Simulation summary

In2SrBaN2 [Imma] by WC => average volume per atom 21.9 Å³ per atom
Zn2SSe [R3m], under biaxial strain of +2% in the (0001) plane, other dimensions fixed by r²SCAN => calculated lowest direct bandgap 1.915 eV
Sr2Al2O5 [C2/m] by HSE (remark: without LO-TO splitting) => top zone-centre optical mode 755 cm⁻¹
Ag2S3Mo3O16 [C2] by GGA-PBEsol (remark: doubtful) => m_h* (harmonic average over directions) 4.143 m_e
ZnMgTe2 [P-31m] by r²SCAN => formation enthalpy -0.58 eV/atom
Hf2MgC [P63/mmc] by revTPSS => electronic density of states near the Fermi level (within about 0.2 eV) 0.669 states/eV per atom
bismuth tantalate (BiTaO4) [I41/a] by MACE-MPA-0+D3(BJ) (machine-learned potential) => average volume per atom 13.3 Å³ per atom [measured: BiTaO4 (Pnna): volume = 13.72 Å³/atom (diffraction)]
Nb2Ta3VC3 [P3m1] by r²SCAN => density ρ 11.19 g/cm3, average nearest-neighbour interatomic distance 2.159 Å, lattice constant a 3.089 Å, unit-cell edge length c 14.64 Å, average distance from the V site to its 3 nearest neighbors 2.080 Å
AlZr2 [I4/mmm], at the lattice parameters of Ti2Al by DFT-LDA => calculated band gap 0.00 eV [measured: unstrained AlZr2 (phase not stated): band gap = 0 eV (metallic, no gap)]
2H-tantalum ditelluride [P63/mmc] by rVV10 => electronic density of states near the Fermi level (within about 0.2 eV) 0.921 states/eV per atom
8H-ZnS [P63mc], +1.6% biaxial strain in the (11-20) plane, other dimensions held by r2SCAN+D4 => average high-frequency dielectric constant 5.422, isotropically averaged refractive index n(λ → ∞) 2.329 [measured: unstrained ZnS (phase not stated): electronic permittivity = 5.13 (single crystal, square of refractive index extrapolated to long wavelength, prism refraction), refractive index = 2.356 (298 K)]
LiAuPtTi [I-4m2], at the lattice parameters of TiPtAuCu by AM05 (remark: doubtful: the average over energy may be far from the value at the Fermi level itself, and can even change the other way) => electronic density of states near the Fermi level (within about 0.2 eV) 0.460 states/eV per atom